DFT results

According to DFT-LDA, Ba3ZnCd2 [No. 164] has a formation energy of -0.25 eV/atom.
According to GGA-PBEsol, B1 burnt lime has a mean lattice thermal conductivity at 300 K of 25.78 W/(m K) and a mean lattice thermal conductivity at 300 K with a single isotope of each element of 26.82 W/(m K). Experiment gives it a thermal conductivity of 13.9 W/(m K) (ceramic, pore-free).
At the HSE06@PBE level, GaYN2 [No. 115] shows a calculated smallest direct gap of 2.966 eV.
According to GGA-PBE, Hf2Ni [No. 140] has a density of states within about 0.2 eV of the Fermi level of 0.987 states/eV per atom.
At the GGA-PBEsol level, Al4SbP3 [No. 215] shows a formation energy of -0.40 eV/atom.
According to GGA-PBE, kotulskite (PdTe) [P63/mmc] has a formation energy of -0.35 eV/atom. As measured, it has a formation enthalpy of -37.7 kJ/mol (kotulskite, 298.15 K).
At the SevenNet-0 (machine-learned potential) level, rhombohedral yttrium oxide fluoride [No. 166] (at 5 GPa) shows a volume of 13.0 Å³/atom. Experimentally, YOF (R-3m) at ambient pressure has a volume of 13.10 Å³/atom (diffraction).
According to DFT-LDA, zinc blende cadmium(II) telluride (+2.25% biaxial strain in the (111) plane) has a volume of 34.0 Å³/atom. Experiment gives unstrained CdTe (F-43m) a volume of 34.01 Å³/atom (diffraction).
According to DFT-LDA, rock salt strontium monoselenide (-0.8% uniaxial strain along [110]) (remark: doubtful) has an electron effective mass of 0.34 m_e.
At the GGA-PBEsol level, MgGeN2 (magnesium germanium nitride) [No. 160] (+2.4% biaxial strain in the (0001) plane) shows a lattice constant a of 3.276 Å, a lattice constant c of 16.05 Å, a density of 4.172 g/cm³, a mean distance to the nearest neighbour of 1.895 Å, a shortest distance from Ge to its first shell of neighbours of 1.766 Å and a longest distance from Ge to its first shell of neighbours of 2.028 Å. As measured, unstrained MgGeN2 (Pna21) has a density of 4.41 g/cm³ (X-ray density, X-ray powder diffraction).
At the GLLB-SC level, pyrite FeS2 [Pa-3] (at 20 GPa) (remark: doubtful) shows a hole mass (harmonic mean over directions) of 1.859 m_e.
At the DFT-LDA level, CdHg3S4 [No. 215] shows a volume of 24.5 Å³/atom.
At the PBE+D3 level, zinc blende carborundum (-2% uniaxial strain along [110]) (remark: doubtful) shows a hole mass (harmonic mean over directions) of 0.507 m_e, an energy relative to the unstrained cell of 6.095 meV/atom and a uniaxial stress, positive in tension of -9.561 GPa. Experiment gives unstrained SiC (3C, F-43m) a hole mass of 0.45 m_e.
At the SevenNet-0 (machine-learned potential) level, InMgBi [No. 129] shows a lowest optical phonon at the zone centre (negative if imaginary) of 11.01 cm⁻¹.
According to GGA-PBEsol, half-Heusler HfPtGe [No. 216] has a bulk modulus of 164 GPa.
According to GGA-PBE, Nb2CSn MAX phase has a volume of 16.0 Å³/atom.